HSE06 run on GeSSe (P3m1, #156), -1% uniaxial strain along [0001] finished: computed band gap = 0.68 eV
GW (G₀W₀@LDA) run on wurtzite ZnO finished: computed band gap = 2.24 eV; vs experiment: band gap 3.37 eV (300 K)
PBE run on ilmenite MgSnO3 finished: computed band gap = 2.66 eV; vs experiment: MgSnO3 (phase not stated): optical gap 3.38 eV (film, direct allowed, spray-deposited from 1:1 Mg:Sn solution, annealed at 500 C, Tauc plot)
GW (G₀W₀@PBEsol) run on zincblende BeS (F-43m, #216) finished: computed band gap = 4.25 eV; vs experiment: band gap 5.5 eV
revPBE run on ZrMoC (I41md), on the lattice of TiMoC finished: computed band gap = 0.00 eV
LDA run on CdAg2S2 (P-3m1, #164) finished: computed band gap = 0.00 eV
PBEsol run on ScTlSe2 (R-3m, #166) finished: computed band gap = 0.29 eV
HSE06 run on B2NP (P3m1, #156), at 3 GPa finished: computed band gap = 1.19 eV
HSE06@PBE run on K4BeAs2 (R-3m, #166), on the lattice of K4BeP2 finished: computed band gap = 1.79 eV
PBEsol run on gamma-TiAl (P4/mmm), -1.5% biaxial strain in the (001) plane finished: computed band gap = 0.00 eV; vs experiment: unstrained TiAl (phase not stated): band gap 0 eV (metallic, no gap)
GW (G₀W₀@PBEsol) run on ZrSiC2 (R3m, #160) finished: computed band gap = 1.38 eV
PBE+D3(BJ) run on white tin (Sn), +0.8% biaxial strain in the (001) plane finished: computed band gap = 0.00 eV; vs experiment: unstrained Sn (I41/amd): band gap 0 eV (a metal, no gap)